Computed values

TaWN2 in P-6m2 was studied in r²SCAN, where its cell volume per atom equals 10 Å3/atom.
Within r²SCAN+rVV10, GaTlS in P31m, no. 157 is found to have a cell volume per atom of 24 Å3/atom.
Within r²SCAN, lithium nitridovanadate in P4̄3m, no. 215 is found to have a cell volume per atom of 9 Å3/atom. When Li7VN4 (P42/nmc) is measured, the volume is 9.29 Å³/atom (diffraction).
Nb₂TiC₃ in Immm, no. 71 was studied in r²SCAN, where its cell volume per atom equals 11 Å3/atom.
Within r²SCAN, FeMn₇ in Im3̄m, no. 229 is found to have a cell volume per atom of 14 Å3/atom.
Within r²SCAN, Ti₂HfC₂ in R3̄m, no. 166 is found to have a cell volume per atom of 13 Å3/atom.
Nb5Si3 in P63/mcm was studied in PBEsol, where its cell volume per atom equals 16 Å3/atom. As measured, Nb5Si3 (I4/mcm) has a volume of 16.03 Å³/atom (diffraction).
Pb₂La₅As in Pbam, no. 55 (no spin) was studied in r²SCAN+rVV10, where its cell volume per atom equals 33 Å3/atom.
LaSb₃Te₆ in P2₁/m, no. 11 was studied in r²SCAN+rVV10, where its cell volume per atom equals 35 Å3/atom.
GST-124 in R3m, no. 160 was studied in r²SCAN+D4, where its cell volume per atom equals 32 Å3/atom.
Within r²SCAN, alpha-ThSi2-type LaGe2 in I41/amd is found to have a cell volume per atom of 24 Å3/atom.
Within r²SCAN, brown phase CuNd₂BaO₅ is found to have a cell volume per atom of 15 Å3/atom. Experimentally, it has a volume of 14.52 Å³/atom (diffraction).
Within PBEsol, Cr₂VC₂ in Cmcm, no. 63 is found to have a cell volume per atom of 9 Å3/atom. Measurements on it find a volume of 9.27 Å³/atom (diffraction).
B2 PdCu in Pm-3m was studied in PBEsol, where its cell volume per atom equals 13 Å3/atom. When it is measured, the volume is 13.34 Å³/atom (diffraction).
MgLa₃N in Pm3̄m, no. 221 was studied in PBEsol, where its cell volume per atom equals 27 Å3/atom.
Ni₅Fe₄ in I4/mmm, no. 139 was studied in r²SCAN, where its cell volume per atom equals 11 Å3/atom.
Within PBEsol, Ir₄Ta₁₁ in P4₂/mnm, no. 136 is found to have a cell volume per atom of 17 Å3/atom.
Within r²SCAN+rVV10, HgSbAs in R3m, no. 160 is found to have a cell volume per atom of 29 Å3/atom.
Within r²SCAN+rVV10, PdBaS₂ in Cmcm, no. 63 is found to have a cell volume per atom of 25 Å3/atom.
Within r²SCAN+rVV10, stannite Cu2CdGeSe4 in I-42m is found to have a cell volume per atom of 23 Å3/atom.
Sn₂Cu₂Ca₃P₄ in P3̄m1, no. 164 was studied in r²SCAN+rVV10, where its cell volume per atom equals 22 Å3/atom.
Within r²SCAN, CuAu-ordered copper gallium disulfide is found to have a cell volume per atom of 19 Å3/atom. In experiments on CuGaS2 (I-42d), the volume is 18.72 Å³/atom (diffraction).
Within r²SCAN, YRbCs₂Cl₆ in Fm3̄m, no. 225 is found to have a cell volume per atom of 37 Å3/atom.
Li₆Be₃B₄O₁₂ in P1̄, no. 2 was studied in r²SCAN, where its cell volume per atom equals 9 Å3/atom. As measured, it has a volume of 8.62 Å³/atom (293 K, diffraction).